DFT results

PBEsol predicts that the (10-10) rhombohedral BaCP<sub>2</sub> surface (R-3m, no. 166) (9.0 Å thick film) has an ionisation energy of 4.49 eV.
PBEsol predicts that neutral V<sub>Nb</sub> (site 1 of 2) in monoclinic Nb<sub>3</sub>Ag (P2/m, no. 10) (supercell of 32 atoms, under niobium-rich conditions) has an energy of formation of 2.30 eV.
PBE+U predicts that the (111) cuprite Cu<sub>2</sub>O surface (7.3 Å thick film) (remark: doubtful: it includes the strain energy of another functional's geometry) has a specific surface energy of 0.70 J m⁻².
LDA gives the (0001) alpha-quartz GeO<sub>2</sub> surface (7.7 Å thick film) a theoretical minimum vertical band gap of 2.569 eV. Experimentally, bulk GeO2 (hexagonal, quartz type, P3121) has a band gap of 6.6 eV.
PBE predicts that neutral O<sub>i</sub> in theta-Al<sub>2</sub>O<sub>3</sub> (C2/m, no. 12) (supercell of 60 atoms, under oxygen-rich conditions) has an energy of formation of 2.39 eV.
PET-OMAD-S (machine-learned potential) gives monoclinic Pt<sub>2</sub>Pd<sub>2</sub>GeSi<sub>3</sub> (Pm, no. 6) a compression modulus of 166 GPa.
PBEsol predicts that orthorhombic TiVSi<sub>2</sub> (Cmmm, no. 65) has an a of 3.436 angstrom, a b lattice parameter of 4.195 angstrom, a cell length c of 7.424 angstrom, a calculated density of 4.810 g/cm3, an average nearest-neighbor distance of 2.504 angstrom and a shortest interatomic distance of 2.478 angstrom.
rSCAN gives a 2D slab of Pt<sub>4</sub>Te<sub>5</sub>S<sub>3</sub> (remark: doubtful) an electron affinity χ of 4.26 eV.
PBE predicts that neutral Nb<sub>i</sub> in trigonal TiNb<sub>3</sub>Al<sub>2</sub>C<sub>2</sub> (P3m1, no. 156) (32-atom supercell) has an electronic DOS in a window of about ±0.4 eV centered on the Fermi energy of 0.426 states/eV per atom.
PBE predicts that the (010) monoclinic In<sub>2</sub>GaAl<sub>2</sub>As<sub>5</sub> surface (Cm, no. 8) (4.2 Å thick film) has a specific surface energy of 0.45 J m⁻².
PBE+D4 gives C substituting for N (site 4 of 6) in Al3B4N6P (Imm2) (16.7% C) an electronic DOS in a window of about ±0.4 eV centered on the Fermi energy of 0.133 states/eV per atom.
PBE predicts that neutral Si<sub>Pd</sub> in tetragonal GdRuPdSi<sub>2</sub> (I-4m2, no. 119) (25-atom supercell) has an electronic DOS in a window of about ±0.4 eV centered on the Fermi energy of 0.567 states/eV per atom, a spin polarization P close to the Fermi level of -12.20 %, a total magnetization of the cell of 35.25 μ_B and a maximum local spin moment of 6.968 μ_B.
PBEsol predicts that the (0001) hexagonal Mn<sub>3</sub>Pt surface (P6<sub>3</sub>/mmc, no. 194) (6.0 Å thick film) (remark: doubtful) has an electronic DOS in a window of about ±0.2 eV centered on the Fermi energy of 1.469 states/eV per atom.
PBE gives the (001) monoclinic GeSiO<sub>4</sub> surface (P2<sub>1</sub>, no. 4) (7.1 Å thick film) an ionisation energy of 8.07 eV.
PBE0 predicts that Ti3F6Br4Cl2 (C2/m) has a theoretical electronic band gap of 2.59 eV.
PBEsol gives the (111) cubic LaB<sub>6</sub> surface (Pm-3m, no. 221) (11.9 Å thick film) an electron work function of 4.05 eV. Experimentally, it has a work function of 2.8 eV (single crystal, (111) face, 300 K, field-emission retarding potential).